Simulation summary

trigonal ordered MoS$_{1.5}$Se$_{0.5}$ (P3m1), neutral S monovacancy (site 3 of 3), supercell size: 24 atoms by HSE06 → calculated width of the largest electronic gap close to E$_F$ 0.574 eV, calculated HOMO-LUMO energy gap ΔE$_{HL}$ 0.574 eV [measured: MoS1.5Se0.5 (alloy, P63/mmc): optical gap = 1.79 eV (1 layer, photoluminescence)]
rock-salt NaF by HSE06@PBE → calculated width of the largest electronic gap close to E$_F$ 8.447 eV, calculated HOMO-LUMO energy gap ΔE$_{HL}$ 8.447 eV [measured: band gap = 11.0 eV]
monoclinic ordered Al$_{1.5}$Ga$_{0.5}$O$_3$ (Cm) by HSEsol → calculated width of the largest electronic gap close to E$_F$ 5.668 eV, calculated HOMO-LUMO energy gap ΔE$_{HL}$ 5.668 eV [measured: Al1.5Ga0.5O3 (alloy, R-3c): band gap = 7.88 eV (film, XPS energy-loss onset)]
tetragonal ordered CdS$_{0.5}$Se$_{0.5}$ (P$\bar{4}$m2), neutral Se on the S site, +1.5% biaxial strain in the (001) plane, 32-atom supercell by LDA → calculated width of the largest electronic gap close to E$_F$ 0.443 eV, calculated HOMO-LUMO energy gap ΔE$_{HL}$ 0.443 eV
monoclinic ordered Ge$_{1.5}$Si$_{1.5}$N$_4$ (Pm) by PBE+D3 → calculated width of the largest electronic gap close to E$_F$ 3.312 eV, calculated HOMO-LUMO energy gap ΔE$_{HL}$ 3.312 eV
6H-SiC (P6$_3$mc), Sb replacing Si (site 1 of 3), 16.7% Sb-doped by PBE0@PBE (remark: doubtful) → calculated width of the largest electronic gap close to E$_F$ 1.845 eV [measured: undoped SiC (6H, P63mc): band gap = 3.0 eV (indirect)]
hexagonal tungsten bronze-type AlF$_3$, Pb replacing Al (site 1 of 2), 1 in every 6 substituted by HSE06@PBE → calculated width of the largest electronic gap close to E$_F$ 4.992 eV, calculated HOMO-LUMO energy gap ΔE$_{HL}$ 1.138 eV, cell spin magnetic moment 0.986 μ_B, largest local spin magnetic moment μ$_{spin}$ 0.316 μ_B [measured: undoped AlF3 (R-3c): band gap = 11.0 eV (approximate value)]
monoclinic Al$_2$Se$_3$ (Cc) by HSE06@PBE → calculated width of the largest electronic gap close to E$_F$ 2.856 eV, calculated HOMO-LUMO energy gap ΔE$_{HL}$ 2.856 eV [measured: band gap = 3.1 eV]